{"formula": "Li7Au2", "sg": "P-31m, no. 162", "xc": "HSE06", "density of states within about 0.2 eV of the Fermi level [states/eV per atom]": 0.287}
{"formula": "CaLaN", "sg": "P4/nmm, no. 129", "xc": "optB88-vdW", "volume [Å³ per atom]": 25.9}
{"formula": "Pd2SnS6", "sg": "C2/m", "xc": "r2SCAN+D3(BJ)", "volume [Å³ per atom]": 19.9}
{"formula": "In4GaAs5", "sg": "I-4", "xc": "PBEsol", "lowest optical phonon at the zone centre (negative if imaginary) [cm⁻¹]": 60.12}
{"formula": "Al5GaP5As", "sg": "P1, no. 1", "xc": "RS-DDH+SOC", "theoretical band gap [eV]": 2.16}
{"formula": "Ca4CdPb2", "sg": "R-3m, no. 166", "xc": "PBEsol", "formation energy [eV per atom]": -0.53}
{"formula": "Hf5Ru3", "sg": "P4/mmm, no. 123", "case": "lattice parameters set to Ti5Ru3 values", "xc": "PET-OMAD-S (machine-learned potential)", "bulk modulus [GPa]": 335}
{"formula": "TiWCSi", "sg": "R3m, no. 160", "xc": "MACE-MPA-0 (machine-learned potential)", "remark": "without LO-TO splitting", "highest zone-center phonon [cm⁻¹]": 564}
{"formula": "Mg3YTe4", "sg": "Cmmm", "case": "+1% biaxial strain in the (001) plane", "xc": "r²SCAN", "lattice constant a [Å]": 8.746, "lattice constant b [Å]": 12.26, "lattice constant c [Å]": 4.172, "density [g/cm³]": 4.991, "mean distance to the nearest neighbour [Å]": 3.005, "shortest distance from Te to its first shell of neighbours [Å]": 2.958}
{"formula": "Ta5V2", "sg": "I4/mmm", "xc": "PBEsol+DMFT", "largest lasting moment of a d shell in the paramagnet [μB]": 0.452, "largest instantaneous moment of a d shell [μB]": 1.934, "mass enhancement of the quasiparticles": 1.186}
{"formula": "Sr4Sb2S", "sg": "I4/mmm, no. 139", "xc": "vdW-DF2", "remark": "without LO-TO splitting", "highest zone-center phonon [cm⁻¹]": 320}
{"formula": "YLuAg4O8", "sg": "I-4", "xc": "SevenNet-l3i5 (machine-learned potential)", "lowest optical phonon at the zone centre (negative if imaginary) [cm⁻¹]": 102.2}
{"formula": "Zn2PN3", "sg": "Cmc21", "xc": "HSE06", "longest distance from P to its first shell of neighbours [Å]": 1.713}
{"formula": "RhSn2", "sg": "Cmce, no. 64", "case": "uniaxially strained by +1% along [100]", "xc": "HSE12", "volume [Å³ per atom]": 20.2, "lab value": "unstrained RhSn2 (I4/mcm): volume 19.37 Å³/atom (diffraction)"}
{"formula": "Lu3O", "sg": "P63/mcm", "case": "on the lattice of Sc3O", "xc": "HSE06", "theoretical band gap [eV]": 0.00}
{"formula": "Ti4Mn2Rh4Au2Al3Ga", "sg": "Fmm2", "case": "+3% uniaxial strain along [010]", "xc": "PBEsol", "theoretical band gap [eV]": 0.00}
{"formula": "Ti4Ru2NiAl9", "sg": "P4mm, no. 99", "xc": "PBEsol", "formation energy [eV per atom]": -0.43}
{"formula": "TaMoMn", "sg": "Imma, no. 74", "xc": "PBEsol", "density of states within about 0.2 eV of the Fermi level [states/eV per atom]": 1.127, "spin polarisation near the Fermi level [%]": 10.49, "largest spin moment on one atom [μB]": 1.154}
{"formula": "Ni3Se4", "sg": "Fd-3m", "case": "+0.5% biaxial strain in the (001) plane", "xc": "HSE06", "volume [Å³ per atom]": 17.3, "lab value": "unstrained Ni3Se4 (C2/m): volume 16.79 Å³/atom (diffraction)"}
{"formula": "Ag2PdO2", "sg": "Immm, no. 71", "case": "-1% isotropic strain within the (010) plane", "xc": "r²SCAN", "lowest optical phonon at the zone centre (negative if imaginary) [cm⁻¹]": 34.02}
{"formula": "PdAg2Cu3Sn6", "sg": "P3m1, no. 156", "case": "uniaxially strained by -1% along [0001]", "xc": "r²SCAN", "density of states within about 0.4 eV of the Fermi level [states/eV per atom]": 0.346, "energy relative to the unstrained cell [meV/atom]": 0.817, "uniaxial stress, positive in tension [GPa]": -1.180}
{"formula": "Ru6Sn5P", "sg": "Immm, no. 71", "xc": "r²SCAN", "volume [Å³ per atom]": 15.9}
{"formula": "Mg4Ag3", "sg": "I4/mmm, no. 139", "xc": "r²SCAN", "volume [Å³ per atom]": 18.5}
{"formula": "Mn2MoN", "sg": "P-6m2, no. 187", "xc": "PBEsol", "magnetic moment [μB per atom]": 0.12}
{"formula": "CrNi3S4", "sg": "P-43m, no. 215", "xc": "WC", "density of states within about 0.2 eV of the Fermi level [states/eV per atom]": 1.093}
{"formula": "MgCoAl4O8", "sg": "F-43m", "xc": "HSE06", "formation energy [eV per atom]": -2.93}
{"formula": "SiGe", "sg": "I-4, no. 82", "case": "lattice parameters set to SiSn values", "xc": "r²SCAN", "mean distance to the nearest neighbour [Å]": 2.571, "mean distance from the Ge site to its 4 nearest neighbours [Å]": 2.614}
{"formula": "Y2Pt3PdCd2", "sg": "P3m1, no. 156", "xc": "r²SCAN", "density [g/cm³]": 11.34, "mean distance to the nearest neighbour [Å]": 2.812, "lattice constant a [Å]": 4.576, "lattice constant c [Å]": 8.839, "mean distance from the Cd site to its 6 nearest neighbours [Å]": 2.760}
{"formula": "Al2BN2Sb", "sg": "P3m1, no. 156", "xc": "MACE-MPA-0 (machine-learned potential)", "lowest optical phonon at the zone centre (negative if imaginary) [cm⁻¹]": -184.9}
{"formula": "Pd2Zn3", "sg": "P-3m1", "case": "+3% biaxial strain in the (0001) plane, other dimensions held", "xc": "SevenNet-0 (machine-learned potential)", "energy relative to the unstrained cell [meV/atom]": 19.36, "mean in-plane stress, positive in tension [GPa]": 5.854}
{"formula": "Sc3Ga2Al2N7", "sg": "R3m", "xc": "r2SCAN+SOC", "theoretical smallest direct gap [eV]": 1.740}
{"formula": "Mo2IrAg2Pt3", "sg": "Pmm2, no. 25", "case": "uniaxially strained by -2% along [001]", "xc": "PET-OMat-S (machine-learned potential)", "energy relative to the unstrained cell [meV/atom]": 4.785, "uniaxial stress, positive in tension [GPa]": -4.390}